Bi2Ba3O7 (I4/mmm) by r2SCAN meta-GGA -> unit-cell parameter a 4.378 Å, cell length c 22.18 Å, D_calc 7.357 g/cm^3, mean nearest-neighbor separation 2.328 Å, maximum first-shell bond length around barium 3.096 Å
Sn2ZrHf5Ge (Amm2) by r2SCAN meta-GGA -> unit-cell parameter a 3.807 Å, cell length b 13.17 Å, cell length c 7.619 Å, D_calc 11.25 g/cm^3, mean nearest-neighbor separation 2.838 Å, shortest Zr–neighbor distance in the first coordination shell 2.690 Å
NbBiO4 (C2/c), -0.75% isotropic strain within the (010) plane by HSE06 hybrid DFT -> unit-cell parameter a 7.087 Å, cell length b 11.31 Å, cell length c 5.044 Å, D_calc 7.810 g/cm^3, mean nearest-neighbor separation 1.962 Å, shortest O–neighbor distance in the first coordination shell 1.863 Å; vs experiment: unstrained NbBiO4 (phase not stated): density = 7.297 g/cm³ (from XRD lattice parameters)
NaTiSe4 (P21/c), +2% biaxial strain in the (010) plane by HSE06 hybrid DFT -> unit-cell parameter a 13.31 Å, cell length b 7.276 Å, cell length c 13.36 Å, D_calc 4.142 g/cm^3, mean nearest-neighbor separation 2.483 Å, shortest Na–neighbor distance in the first coordination shell 2.995 Å
CrPdO4 (Cmmm), ↑↑↓ by GGA-PBEsol -> unit-cell parameter a 6.260 Å, cell length b 6.325 Å, cell length c 2.994 Å, D_calc 6.230 g/cm^3, mean nearest-neighbor separation 1.878 Å
CuBS2 (I-42d) by HSE06 hybrid DFT -> unit-cell parameter a 5.025 Å, cell length c 8.948 Å, D_calc 4.072 g/cm^3, mean nearest-neighbor separation 2.025 Å, shortest S–neighbor distance in the first coordination shell 1.938 Å, maximum first-shell bond length around sulfur 1.938 Å; vs experiment: a = 5.044, c = 8.947 Å (powder X-ray diffraction)
Ti2NbMn3 (P4/mmm), -0.75% uniaxial strain along [001] by r2SCAN meta-GGA -> unit-cell parameter a 3.004 Å, cell length c 8.895 Å, D_calc 7.313 g/cm^3, mean nearest-neighbor separation 2.585 Å, shortest Nb–neighbor distance in the first coordination shell 2.598 Å, maximum first-shell bond length around niobium 2.598 Å
In2Se5 (Cc), uniaxially strained by -2% along [100] by r2SCAN+D3(BJ) -> unit-cell parameter a 4.015 Å, cell length b 15.62 Å, cell length c 12.32 Å, D_calc 5.383 g/cm^3, mean nearest-neighbor separation 2.497 Å, shortest In–neighbor distance in the first coordination shell 2.545 Å
AlTa5 (Cmmm), uniaxially strained by +1.5% along [010] by r2SCAN meta-GGA -> unit-cell parameter a 4.508 Å, cell length b 13.83 Å, cell length c 3.420 Å, D_calc 14.51 g/cm^3, mean nearest-neighbor separation 2.819 Å, shortest Ta–neighbor distance in the first coordination shell 2.807 Å
MnP-type WP by r2SCAN meta-GGA -> unit-cell parameter a 5.736 Å, cell length b 3.267 Å, cell length c 6.208 Å, D_calc 12.27 g/cm^3, mean nearest-neighbor separation 2.461 Å, shortest interatomic distance involving W 2.461 Å; vs experiment: a = 5.722, b = 3.243, c = 6.211 Å (MnP-type orthorhombic, 300 K, Pnma setting, powder X-ray diffraction, on the paper's own axes), density = 12.4 g/cm³
Ir7Ni (Fm-3m) by GGA-PBEsol -> unit-cell parameter a 7.607 Å, D_calc 21.19 g/cm^3, mean nearest-neighbor separation 2.690 Å, shortest Ni–neighbor distance in the first coordination shell 2.690 Å, maximum first-shell bond length around nickel 2.690 Å
CoPd (R-3m), at 9 GPa by GGA-PBEsol -> unit-cell parameter a 2.604 Å, cell length c 12.52 Å, D_calc 11.20 g/cm^3, mean nearest-neighbor separation 2.572 Å, shortest Pd–neighbor distance in the first coordination shell 2.572 Å, maximum first-shell bond length around palladium 2.604 Å
SnCaS2 (P4/nmm), initial symmetry P21/m by GGA-PBEsol -> unit-cell parameter a 4.029 Å, cell length c 11.47 Å, D_calc 3.975 g/cm^3, mean nearest-neighbor separation 2.816 Å, shortest interatomic distance involving Sn 2.846 Å
SbAuF6 (Fm-3m) by r2SCAN meta-GGA -> unit-cell parameter a 8.701 Å, D_calc 4.362 g/cm^3, mean nearest-neighbor separation 1.974 Å
rocksalt LaN, at 6 gigapascals by r2SCAN meta-GGA -> unit-cell parameter a 5.232 Å, D_calc 7.091 g/cm^3, mean nearest-neighbor separation 2.616 Å, shortest N–neighbor distance in the first coordination shell 2.616 Å, maximum first-shell bond length around nitrogen 2.616 Å, relative change in volume ΔV/V0 -4.086 %; vs experiment: LaN (Fm-3m) at ambient pressure: a = 5.27 Å (diffraction); LaN (cubic, Fm-3m) at ambient pressure: density = 6.73 g/cm³ (298 K)
ZnSbAs (P3m1), -1.5% isotropic strain within the (0001) plane by r2SCAN meta-GGA -> unit-cell parameter a 3.818 Å, cell length c 5.048 Å, D_calc 6.831 g/cm^3, mean nearest-neighbor separation 2.692 Å, shortest Sb–neighbor distance in the first coordination shell 2.823 Å, maximum first-shell bond length around antimony 2.881 Å
C6Al2Cl10N2S4 (P-1), at 1 gigapascals by HSE06+D3 -> unit-cell parameter a 6.903 Å, cell length b 7.135 Å, cell length c 11.30 Å, D_calc 2.084 g/cm^3, mean nearest-neighbor separation 1.754 Å, shortest Cl–neighbor distance in the first coordination shell 1.675 Å; vs experiment: C6Al2Cl10N2S4 (P-1): a = 7.202, b = 7.229, c = 11.284 Å (293 K, X-ray diffraction, on the paper's own axes)
Bi2Sr2S7 (Imma), at 8 gigapascals by r2SCAN meta-GGA -> unit-cell parameter a 9.671 Å, cell length b 10.43 Å, D_calc 5.252 g/cm^3, mean nearest-neighbor separation 2.594 Å, relative change in volume ΔV/V0 -11.88 %
Pd18W2MgLi3 (I4mm) by r2SCAN meta-GGA -> unit-cell parameter a 5.506 Å, cell length c 23.29 Å, D_calc 10.95 g/cm^3, mean nearest-neighbor separation 2.707 Å
HfCe2N2S2 (I4/mmm) by GGA-PBEsol -> unit-cell parameter a 4.172 Å, cell length c 14.10 Å, D_calc 7.455 g/cm^3, mean nearest-neighbor separation 2.380 Å
AuPd8Ge2 (C2/m), -1.5% isotropic strain within the (001) plane by r2SCAN meta-GGA -> unit-cell parameter a 13.96 Å, cell length b 3.939 Å, cell length c 6.531 Å, D_calc 11.88 g/cm^3, mean nearest-neighbor separation 2.511 Å, shortest Ge–neighbor distance in the first coordination shell 2.450 Å
Pb2Ge3C (Cm), at 2 gigapascals by r2SCAN meta-GGA -> unit-cell parameter a 13.30 Å, cell length b 4.008 Å, cell length c 5.783 Å, D_calc 7.655 g/cm^3, mean nearest-neighbor separation 2.250 Å, shortest Pb–neighbor distance in the first coordination shell 2.299 Å
Ni2Ti2SiGe (P2_1/m) by r2SCAN meta-GGA -> unit-cell parameter a 6.180 Å, cell length b 3.678 Å, cell length c 7.039 Å, D_calc 6.515 g/cm^3, mean nearest-neighbor separation 2.406 Å, conventional-cell β 90.52 deg
Cd2NaCsSb2 (P-3m1), uniaxially strained by -3% along [1-100] by r2SCAN meta-GGA -> unit-cell parameter a 4.782 Å, cell length c 9.677 Å, D_calc 5.307 g/cm^3, mean nearest-neighbor separation 3.061 Å, shortest Cd–neighbor distance in the first coordination shell 2.821 Å, maximum first-shell bond length around cadmium 3.498 Å
In2CAt2 (P-3m1) by r2SCAN+D3(BJ) -> unit-cell parameter a 3.803 Å, cell length c 10.50 Å, D_calc 8.356 g/cm^3, mean nearest-neighbor separation 2.754 Å
V3In2 (R-3m), at 2 GPa by r2SCAN meta-GGA -> unit-cell parameter a 4.517 Å, cell length c 13.66 Å, D_calc 7.892 g/cm^3, mean nearest-neighbor separation 2.624 Å, mean bond length between the V site and its 14 nearest neighbours 2.942 Å
Al5NiCoRu3 (P4mm), at 4 gigapascals by r2SCAN meta-GGA -> unit-cell parameter a 2.935 Å, cell length c 14.40 Å, D_calc 7.444 g/cm^3, mean nearest-neighbor separation 2.514 Å, shortest Ru–neighbor distance in the first coordination shell 2.508 Å, maximum first-shell bond length around ruthenium 3.024 Å
AlB2-type CrB2 (P6/mmm), +3% biaxial strain in the (0001) plane by GGA-PBEsol -> unit-cell parameter a 3.045 Å, cell length c 2.812 Å, D_calc 5.416 g/cm^3, mean nearest-neighbor separation 1.922 Å, shortest B–neighbor distance in the first coordination shell 1.758 Å, maximum first-shell bond length around boron 1.758 Å; vs experiment: unstrained CrB2 (AlB2 type, P6/mmm): density = 5.16 g/cm³ (X-ray density); unstrained CrB2 (θ, AlB2 type, P6/mmm): a = 2.969, c = 3.066 Å
C10H16N2O2 (P-1), at 1 gigapascals by r2SCAN+D3(BJ) -> unit-cell parameter a 5.316 Å, cell length b 6.656 Å, cell length c 6.917 Å, D_calc 1.453 g/cm^3, mean nearest-neighbor separation 1.088 Å, shortest C–neighbor distance in the first coordination shell 1.081 Å; vs experiment: C10H16N2O2 (P-1): a = 5.706, b = 6.76, c = 7.077 Å (single crystal, 150 K, single-crystal X-ray diffraction, on the paper's own axes)
Na2LiF6 (P321) by r2SCAN meta-GGA -> unit-cell parameter a 5.868 Å, D_calc 2.783 g/cm^3, mean nearest-neighbor separation 2.090 Å
Ru2PtNiBa2Ge4 (P-4m2), +1.5% isotropic strain within the (001) plane by r2SCAN meta-GGA -> unit-cell parameter a 4.193 Å, cell length c 12.20 Å, D_calc 7.909 g/cm^3, mean nearest-neighbor separation 2.640 Å, shortest Pt–neighbor distance in the first coordination shell 2.461 Å, maximum first-shell bond length around platinum 2.461 Å
AlGa2N2As (Imm2) by r2SCAN meta-GGA -> unit-cell parameter a 3.440 Å, cell length b 3.479 Å, cell length c 14.42 Å, D_calc 5.182 g/cm^3, mean nearest-neighbor separation 2.046 Å